Computed values

In experiments on NaBaBi (P-62m), the volume is 36.16 Å³/atom (diffraction). When NaBaBi [F-43m] is calculated with MS2, the volume is 42.7 Å³ per atom.